First-principles data

HSE06 run on ZnMoH6 in R-3m finished: calculated smallest direct gap = 1.429 eV
HSE06 run on GeSiO4 in I41md, -3% biaxial strain in the (001) plane finished: calculated smallest direct gap = 5.742 eV
HSE06+D3 run on monoclinic Sr2CaBr6 (strontium calcium bromide) in #12 finished: calculated smallest direct gap = 5.473 eV
r2SCAN+D3(BJ) run on monoclinic In2GaTeSe2 in #8, ε_[100] = -3%, uniaxial finished: calculated smallest direct gap = 0.934 eV
r2SCANh run on monoclinic CsAgCdS2 (cesium silver cadmium sulfide) in #13 finished: calculated smallest direct gap = 3.209 eV [experiment: CsAgCdS2 (alloy, I4/mmm): band gap = 2.42 eV (diffuse reflectance)]
GLLB-SC run on monoclinic SnGeSSe in #6, applied [100]–[001] shear of +2.25% finished: calculated smallest direct gap = 0.991 eV
r2SCAN run on wolframite-type ScTaO4 in #13, ε_[010] = +1.2%, uniaxial finished: calculated smallest direct gap = 4.609 eV
HSE06 run on Ge in P43212 finished: calculated smallest direct gap = 1.022 eV, median energy of optical excitations = 2.959 eV